compound & space group & system & experiment & functional & result \\
\hline
Mo3Ir & Pm-3n & +2% uniaxial strain along [111] & unstrained Mo3Ir (Pm-3n): band gap 0 eV (a metal, no gap) & HSE06 & calculated band gap 0.00 eV \\
Al2O3 & R3m & +1.5% biaxial strain in the (0001) plane & unstrained Al2O3 (R-3c): volume 8.53 Å³/atom (diffraction) & PET-MAD-S 1.6 (machine-learned potential) & volume 9.3 Å³/atom \\